Crystal & Space group & System & Theory & Mean atomic volume [Å³ per atom] & experiment \\
\hline
Rb$_2$FeF$_6$ & I4/mmm & - & r²SCAN+U & 17.0 & - \\
ThPb & P312 & - & r2SCAN & 30.8 & ThPb (I41/amd): volume = 29.15 Å³/atom (diffraction) \\
(NH$_4$)$_2$V$_2$HCl$_5$ & Pm & - & r²SCAN+rVV10 & 12.9 & - \\
CsTcCl$_3$ & P6$_3$/mmc & - & r²SCAN+rVV10 & 25.2 & - \\
SrCoSi & P4/nmm & - & r2SCAN & 22.9 & - \\
nickel beryllide & Pm$\bar{3}$m & nonmagnetic calculation & r2SCAN & 8.7 & - \\
YCuGe & P6$_3$/mmc & nonmagnetic calculation & r2SCAN & 19.1 & - \\
CoSI & F$\bar{4}$3m & - & r²SCAN+rVV10 & 22.3 & - \\
Bi$_2$S$_2$BrCl & Pmm2 & - & vdW-DF3-opt2 & 29.1 & - \\
lithium metaborate & Cmc2$_1$ & - & r²SCANh & 9.4 & LiBO2 (P21/c): volume = 9.26 Å³/atom (diffraction) \\
Ce$_2$B$_7$C & P4bm & - & PBE & 10.2 & - \\
HfCu2Si2 & I4/mmm & - & r2SCAN & 14.0 & - \\
NbRuSi & Ima2 & - & PBE & 14.8 & - \\
ZrNiGe & R3m & - & PBE & 16.5 & - \\
CsTbS$_2$ & C2/c & - & r2SCAN & 36.4 & - \\
half-Heusler TiNiSb & - & - & PBE & 17.6 & volume = 16.92 Å³/atom (diffraction) \\
MgCu$_3$H & Pm$\bar{3}$m & - & r2SCAN & 10.9 & - \\
Zr$_6$RuPd$_2$ & I4/mcm & - & r2SCAN & 20.1 & - \\
Mn$_3$CrO$_6$ & P1 & - & r²SCAN+U & 10.2 & - \\
Mn$_2$(BF$_4$)F$_3$ & C2 & - & HSE06 & 13.3 & - \\
ε-dititanium nitride & - & - & PBE & 12.4 & volume = 12.37 Å³/atom (diffraction) \\
BaEu$_2$(BO$_3$)$_2$ & Cm & - & r2SCAN & 13.9 & - \\
InAl$_3$Se$_5$ & R32 & - & HSEsol & 26.0 & - \\
Ti$_2$V$_3$N$_2$H$_4$ & I4/mmm & - & PBE & 8.3 & - \\